Compound & Space group & System & Theory & Result & experiment \\
\hline
Ag$_2$TaNbO$_6$ & R3 & - & r²SCANh & magnetic moment per atom 0.0 μ_B/atom & - \\
rock-salt AgI & - & ISPIN = 1 & r²SCAN+rVV10 & volume per atom 28 A^3/atom & AgI (P6mm): volume 34.45 Å³/atom (diffraction) \\
Sr$_2$PCl & R$\bar{3}$m & - & r²SCAN+rVV10 & theoretical min. direct gap 1.80 eV & - \\
LiAl(SO$_4$)$_2$ & P$\bar{4}$ & - & PBE0 & volume per atom 15 A^3/atom & - \\
Na6BiH2Br & P63/mmc & - & DD-RSH-CAM with spin-orbit coupling & theoretical bandgap energy 2.5 eV & - \\
AFI-type AlPO$_4$ & - & - & r²SCAN+rVV10 & D$_{calc}$ 1.68 g cm⁻³; E$_{compound}$ − E$_{competing}$ phases 45 meV per atom; cohesive energy 5.96 eV per atom & AlPO4 (berlinite, P3121): density 2.58 g/cm³ \\
CoNS & Pca2$_1$ & - & HSE06 & theoretical min. direct gap 2.69 eV & - \\
AgCuF4 & P21/c & - & r2SCAN & volume per atom 12 A^3/atom & - \\
MgMoTeO$_6$ & P2$_1$2$_1$2 & - & PBE & formation energy from the elements -1.9 eV per atom & - \\
Ta(BO3)(TeO3) & P3 & - & PBE & theoretical bandgap energy 3.5 eV & - \\
HfVF8 & Cmmm & - & r²SCAN+rVV10 & magnetic moment per atom 0.0 μ_B/atom & - \\
FrLuSiS4 & No. 19 & - & HSEsol & formation energy from the elements -1.6 eV per atom & - \\
NaNbO3 & R3c & - & r²SCAN+U & volume per atom 12 A^3/atom & volume 11.93 Å³/atom (84 K, diffraction) \\
Li$_2$Ga$_5$ & P4/mmm & - & r2SCAN & magnetic moment per atom 0.0 μ_B/atom & - \\
Fe2O3 & C2/c & - & r²SCAN+U & D$_{calc}$ 5.04 g cm⁻³ & Fe2O3 (R-3c): density 5.12 g/cm³ (given as specific gravity) \\
CsRaLuCl6 & Pc & - & PBE & magnetic moment per atom 0.0 μ_B/atom & - \\